We ran r2SCAN+rVV10 on hP12-WB2 in P63/mmc and found that its volume is 9.1 Å3/atom. As measured, it has a volume of 8.91 Å³/atom (diffraction).